Simulation summary

Al$_2$Ga (P$\bar{3}$m1) (-1.5% uniaxial strain along [0001]) was studied in GGA-PBE (remark: doubtful), where its E$_{strain}$ equals 1.595 meV/atom and its longitudinal stress in uniaxial tension (+) or compression (−) equals -0.996 GPa.
Within GGA-PBEsol, TiHfSr$_2$O$_6$ (Pmm2) is found to have a distance from titanium to the furthest atom in its first coordination sphere of 2.220 angstrom.
Within GGA-PBEsol, wurtzite InP (P63mc) is found to have an atomic volume of 25.3 Å³/atom. In experiments on InP (F-43m), the volume is 25.03 Å³/atom (diffraction).
Within PET-OMAD-S (machine-learned potential), Pb$_4$SiGe$_5$ (Imm2) is found to have a formation enthalpy of 0.26 eV/atom.
A sheet of GeS was studied in GGA-PBEsol, where its ionisation energy equals 4.60 eV.
Within PET-MAD-S 1.6 (machine-learned potential), Al$_2$GaSb$_3$ (P3m1) is found to have a polycrystalline shear modulus in the Voigt-Reuss-Hill approximation of 26.64 GPa, a modulus of elasticity (Hill average) of 67.94 GPa, a single-crystal elastic constant C11 of 91.57 GPa, a single-crystal elastic constant C12 of 32.62 GPa, a single-crystal elastic constant C13 of 26.90 GPa and a single-crystal elastic constant C33 of 97.53 GPa.
Within r²SCAN, NbVO4 (Cmmm) (+2.25% uniaxial strain along [001], other dimensions held) is found to have a calculated bandgap of 0.00 eV.
Within GGA-PBEsol, BaSrTi2O6 (P4mm) (-0.8% uniaxial strain along [110]) is found to have an E$_{strain}$ of 0.803 meV/atom and a longitudinal stress in uniaxial tension (+) or compression (−) of -2.356 GPa.
LiCaCu4 (Cmmm) (+1% biaxial strain in the (100) plane) was studied in GGA-PBE, where its length of lattice vector a equals 4.998 angstrom, its cell parameter along the b axis equals 9.344 angstrom, its lattice parameter c equals 4.216 angstrom, its ρ equals 5.080 g/cm³, its mean nearest-neighbour distance equals 2.601 angstrom and its minimum first-shell coordination distance d$_{min}$ of Cu equals 2.499 angstrom.
Within GW (G₀W₀@PBE), Al$_3$GaO$_6$ (R$\bar{3}$) (+2% biaxial strain in the (0001) plane) is found to have a calculated direct band gap of 6.398 eV. In experiments on Al3GaO6 (alloy, R-3c), the band gap is 7.88 eV (film, XPS energy-loss onset).
Within LDA, IrCo (R-3m) (-0.8% uniaxial strain along [11-20]) (remark: not the ground state) is found to have a magnetic moment per atom of 0.68 μB per atom.
AlGa$_3$O$_6$ (Cm) (+2% uniaxial strain along [010]) was studied in GFN1-xTB (tight binding), where its atomic volume equals 11.2 Å³/atom.